First-principles data

## tetragonal ScTaO4 (scandium tantalate) (space group I4_1md, tetragonal)
DFT-r2SCAN results
modulus of elasticity in shear: 100 GPa
elastic modulus (E): 259 GPa

## Zn8B12O25 (space group P-43m)
DFT-PBEsol results
ρ_calc: 4.29 g/cm3
decomposition energy (negative if stable): 19 meV/atom

## TaPt3 (space group Pmmn)
DFT-r2SCAN results
B0: 285 GPa

## triclinic Sr7LaMn8Se8O48 (space group P1, triclinic)
r2SCAN+U results
average volume per atom: 12.6 A^3/atom

## hexagonal Fe6Ge2B (space group P-62m, hexagonal)
DFT-r2SCAN results
theoretical energy gap: 0.00 eV

## CaGd3N4 (space group Pm-3m), neutral N vacancy, N-rich
DFT-r2SCAN results
E_f: -0.31 eV

## tetragonal Cd4BeS5 (space group I-4, tetragonal)
DFT-HSE06 results
net magnetization: 0.00 μB per atom

## cubic HfMnIr2 (space group Fm-3m, cubic), pair: Hf Mn
PET-OMATPES, in a cluster expansion on structures that the potential relaxed and DFT didn't results
order–disorder Tc (MLIP cluster expansion): 1250 K
temperature of complete disorder from a cluster expansion fitted to a machine-learned potential: 1320 K
cluster-expansion antisite content at 1000 K based on a machine-learning force field: 3.4 %
ordering energy ΔE_ord (CE trained on ML potential energies): 47 meV/atom

## orthorhombic NiSeO4 (nickel selenate) (space group Cmcm, orthorhombic)
DFT-HSE06 results
theoretical lowest direct bandgap: 4.74 eV
theoretical fundamental gap including spin–orbit effects: 4.36 eV

## Sc6Nb2C7 (space group P4332), interstitial H
DFT-r2SCAN results
H binding energy (one added atom): 1.31 eV
V(host + one H atom) − V(host): -4.0 Å³
change in the cell's net magnetic moment due to a single hydrogen interstitial: 0.00 Bohr magnetons

## monoclinic Ca4ScGa2AlO10 (space group P2_1/c, monoclinic)
DFT-PBEsol results
ρ_calc: 4.01 g/cm3
decomposition energy (negative if stable): 20 meV/atom

## orthorhombic TaW3N6 (space group Pmn2_1, orthorhombic)
DFT-r2SCAN results
formation energy from the elements: -0.68 eV per atom

## trigonal TlAl2S3 (0001) surface (space group P-3m1, trigonal), terminated at a different atomic plane
DFT-r2SCAN results
surface formation energy: 0.03 J/m²

## PdTi16V7O40 (space group P-1)
r2SCAN+U results
remark: the magnetic order is undecided
maximum atomic magnetic moment μ_max: 2.04 Bohr magnetons
volume magnetization μ0M: 0.00 T
ferromagnetic stabilization energy relative to the lowest competing magnetic order: -11 meV per magnetic atom

## tetragonal AgCu4O5 (space group I4/m, tetragonal)
r2SCAN+rVV10 results
average volume per atom: 10.6 A^3/atom

## low-temperature orthorhombic La2NiO4
r2SCAN+U+rVV10 results
elongation of the crystal's equilibrium form: 1.08
Wulff shape flatness: 1.02
largest {hkl} Wulff area fraction: 32 %
Wulff-averaged surface energy: 1.30 J/m²
formation energy ΔEf for a 5 nm crystallite: -2.903 eV per atom
ECS sphericity: 0.95

## Ag2HgSnS4 (space group Pmn21), (010) surface
r2SCAN+rVV10 results
VBM depth below vacuum: 5.63 eV

## trigonal Mn2Co3Pt7 (space group P-3m1, trigonal)
DFT-r2SCAN results
ρ_calc: 15.98 g/cm3
decomposition energy (negative if stable): 125 meV/atom
E_coh: 5.29 eV per atom
DOS(EF): 0.80 per eV per atom

## Al38VN39 (space group P31m)
DFT-r2SCAN results
formation energy from the elements: -1.58 eV per atom

## hexagonal Zr3Fe5Al (space group P6_3/mcm, hexagonal)
DFT-r2SCAN results
maximum atomic magnetic moment μ_max: 2.64 Bohr magnetons
volume magnetization μ0M: 0.64 T
magnitude of the spin polarisation P at the Fermi energy: 10 %
ferromagnetic stabilization energy relative to the lowest competing magnetic order: 50 meV per magnetic atom

## triclinic Sr7Mg5Si8O28 (space group P1, triclinic), ion: Cu, by: interstitial, directions: 1
a search for hops corrected in HSE06 (with a learned potential, which alone relaxed some or all structures) results
remark: here with no correction for the supercell's size
HSE06 migration barrier of interstitial Cu along the lowest-energy path: 2.29 eV

## KCuZnTiSe3S (space group P1)
DFT-HSE06 results
theoretical lowest direct bandgap: 2.73 eV

## Sr4CuO6 (space group C2/c)
DFT-HSE06 results
theoretical energy gap: 1.24 eV

## monoclinic Hf3N4 (hafnium(IV) nitride) (space group C2/m, monoclinic)
DFT-HSE06 results
theoretical energy gap: 1.87 eV
experiment: Hf3N4 (I-43d): band gap 1.8 eV (at an unstated temperature, by x-ray absorption and emission)